First-principles data

| compound | space group | theory | remark | volume [Å^3/atom] | experimental value |
|---|---|---|---|---|---|
| ordered ZnSe0.25S0.75 | Cm, No. 8 | PBEsol | - | 20.0 | - |
| α-Sn | Fd-3m | PBEsol | - | 34.9 | volume 34.19 Å³/atom (diffraction) |
| zinc-blende SiC | - | PET-OMAD-S (machine-learned potential) | - | 10.3 | volume 10.35 Å³/atom (diffraction) |
| NbP | I41md, No. 109 | MACE-MPA-0+D3(BJ) (machine-learned potential) | - | 15.1 | - |
| Ga3P2Sb | Imm2 | PET-OMat-S (machine-learned potential) | - | 23.6 | - |
| ordered AlAs0.75P0.25 | P-43m, No. 215 | r2SCAN | - | 22.2 | - |
| Cd4ZnMgO6 | Cm, No. 8 | PBEsol | - | 14.6 | - |
| Ni | I4/mmm, No. 139 | PBE | - | 10.9 | Ni (Fm-3m): volume 10.94 Å³/atom (293 K, diffraction) |
| Al2InYO6 | Imm2, No. 44 | PBE | - | 10.4 | - |
| ordered CuI0.5Cl0.5 | P-4m2, No. 115 | PBEsol | - | 22.3 | - |
| VZr3Hf2N6 | C2, No. 5 | PBEsol | - | 11.2 | - |
| KHF2 | I4/mcm, No. 140 | SevenNet-0 (machine-learned potential) | - | 14.2 | volume 13.68 Å³/atom (diffraction) |
| Rh4ZnMgO8 | F-43m, No. 216 | SevenNet-l3i5 (machine-learned potential) | - | 11.6 | - |
| Si2GeN4 | P21/m, No. 11 | PET-OMat-S+D3(BJ) (machine-learned potential) | - | 11.1 | - |
| GaBNP | Pmn21, No. 31 | r2SCAN | - | 11.7 | - |
| cubic Mg2Ge | - | PBE | - | 23.0 | - |
| Co4AgCuNa2O8 | P-1, No. 2 | PBEsol | doubtful: it relaxed to a cell whose proportions differ from the given one's by over 8% | 9.5 | - |
| MoSiC2 | R3m, No. 160 | PET-OMAD-S (machine-learned potential) | - | 11.4 | - |
| SnTiS4 | Imma, No. 74 | MACE-MPA-0 (machine-learned potential) | - | 22.2 | - |
| V2LuYO8 | I-4, No. 82 | PBE | - | 11.9 | - |
| MoNbSe4 | Cm, No. 8 | rev-vdW-DF2 | - | 20.9 | - |
| In4TeSe2S | Cm | PET-OMAD-S+D3(BJ) (machine-learned potential) | - | 28.0 | - |
| zinc-blende SiGe | F-43m | r2SCAN | - | 21.5 | - |
| Na4SiGeO6 | Cm | MACE-MPA-0 (machine-learned potential) | - | 13.9 | - |